First-principles data

We ran HSE on Cs2PtI6 [Fm-3m] and found that its calculated bandgap energy is 1.35 eV. As measured, it has a band gap of 1.3 eV (powder, experimental gap).

We ran r2SCAN+D4 on ordered KI<sub>0.25</sub>Cl<sub>0.75</sub> [Pm-3m] and found that its calculated bandgap energy is 5.25 eV.

We ran HSE06@PBE on lithium fluoride (LiF) [Fm-3m] (under uniaxial strain of +1% in the [001] direction) and found that its calculated bandgap energy is 11.35 eV. As measured, unstrained LiF (rock salt, Fm-3m) has a band gap of 13.7 eV (mostly low-temperature values).

When the sodium thallium oxide NaTlO<sub>2</sub> [R-3m] (-3% biaxial strain parallel to (0001), zero out-of-plane strain) is calculated with GGA-PBEsol, the calculated bandgap energy is 0.77 eV.